crystal; symmetry; system; theory; remark; result; experiment
triclinic C4H5BrN2O; P-1, No. 2; external pressure of 3 GPa; optB88-vdW; -; mh* (harmonic average over directions) 2.486 m_0; -
tetragonal Al6ScMg; P4/mmm, No. 123; -; GGA-PBEsol; -; D(E) averaged from about 0.2 eV below to about 0.2 eV above EF 0.408 states/eV per atom; -
monoclinic H6InGaN2F6; Cm, No. 8; (001) in-plane biaxial strain of +1%; DFT-LDA; doubtful; mh* (harmonic average over directions) 4.677 m_0; -
monoclinic AgTeO3; P21/m, No. 11; -; SevenNet-0 (machine-learned potential); -; formation energy -0.8 eV/atom; -
C4H5NO3; P212121; at 4 GPa; evGW0@r2SCAN; -; calculated E_gap 7.4 eV; -
tetragonal Hf4Ba5O13; I4/mmm, No. 139; uniaxial strain ε = +1% along [001]; r²SCAN; -; average strain perpendicular to the loading direction -0.201 %; -
CrPt; P4/mmm; -3% uniaxial strain along [001], other dimensions held; mBEEF; -; calculated E_gap 0.0 eV; -
benzene I (C6H6); -; -; rVV10; -; average volume per atom 9 Å³ per atom; volume = 10.30 Å³/atom (150 K, diffraction)
tetragonal In3WMn4; P4/mmm, No. 123; -; MACE-MPA-0 (machine-learned potential); without LO-TO splitting; ω_max(Γ) 213 cm^-1; -
WPt7; Fm-3m; -; HSE; -; bulk modulus B0 293 GPa; -
orthorhombic Zn4MgS3Se2; Imm2, No. 44; -; r²SCAN; -; calculated lowest direct band-gap energy E_dir 2.452 eV; -
orthorhombic Pb4N2Se; Cmcm, No. 63; -; HSE; -; calculated E_gap 0.0 eV; -
RbScTe2; R-3m; -; HSE12; -; "calculated lowest direct band-gap energy E_dir 2.575 eV; mh* (harmonic average over directions) 0.309 m_0"; -
Hf3SiO; Cmcm; on the lattice of Ti3SiO; r²SCAN; -; "average nearest-neighbor distance 2.202 Å; average distance from the Hf site to its 2 nearest neighbors 2.146 Å"; -
orthorhombic MgAg2GeS2Se2; Fmm2, No. 42; -; SevenNet-0 (machine-learned potential); without LO-TO splitting; ω_max(Γ) 317 cm^-1; -
orthorhombic PtMg2Sr; Cmcm, No. 63; -; r2SCAN+SOC; doubtful: it includes the strain energy of another functional's geometry; formation energy -0.6 eV/atom; -
orthorhombic VBaS3; Cmc21, No. 36; -; r²SCAN; doubtful: it includes the strain energy of another functional's geometry; formation energy -1.6 eV/atom; -
tetragonal TiHfGe2O8; I-4, No. 82; (001) plane strained biaxially by +1.6%, remaining dimensions unchanged; r²SCAN; -; "median of the energy distribution of optical transitions 7.551 eV; energy relative to the unstrained structure 9.117 meV atom⁻¹; average of the two in-plane principal stresses (tension taken as positive) 9.543 GPa"; -
cubic TiHfYKO6; F-43m, No. 216; -; HSE; -; "a 7.933 Å; density ρ 5.992 g cm⁻³; average nearest-neighbor distance 2.114 Å; shortest O–neighbor distance in the first coordination shell 1.927 Å; longest O bond length in the first coordination shell 2.039 Å"; -
monoclinic SnSi2O6; C2, No. 5; using the Si2GeO6 cell parameters; HSEsol; -; calculated lowest direct band-gap energy E_dir 5.254 eV; -
cubic PtGaAlTl6O8; F-43m, No. 216; -; r²SCAN; -; calculated E_gap 1.0 eV; -
hexagonal FeScSb; P63mc, No. 186; spin-polarized, FM; DFT-LDA; -; magnetic moment 0.4 μB per atom; -
orthorhombic MgPb2Se3; Immm, No. 71; (001) plane strained biaxially by +3%, remaining dimensions unchanged; EV93; -; average electron effective mass 0.23 m_0; -
orthorhombic CuNi4Nd; Cmmm, No. 65; (001) in-plane biaxial strain of -1.5%; GGA-PBEsol; doubtful: the cells may be in different spin or electronic states, so their differences needn't come from the stated change; shortest Nd–neighbor distance in the first coordination shell 2.719 Å; -